Computed values

DFT (r2SCAN) run on rhombohedral Ba(BrO₃)Br in R3m finished: volume = 23 Å³/atom
DFT (PBE) run on OsSi in Pm-3m finished: volume = 13 Å³/atom [experiment: OsSi (P213): volume 13.22 Å³/atom (diffraction)]
DFT (r2SCAN) run on orthorhombic BaNiSi in Pnma finished: volume = 26 Å³/atom
DFT (r2SCAN) run on W3Si4 in I4/mmm finished: volume = 14 Å³/atom
DFT (r2SCAN) run on Er2CdS4 in Fd-3m finished: volume = 25 Å³/atom [experiment: volume 24.42 Å³/atom (diffraction)]
DFT (r2SCAN) run on hexagonal AcPdAs in P6₃/mmc finished: volume = 24 Å³/atom
DFT (r2SCAN) run on orthorhombic RhCu₆Au in Cmmm finished: volume = 13 Å³/atom
r2SCAN+rVV10 run on rhombohedral PbTi₂SnO₆ in R-3 finished: volume = 15 Å³/atom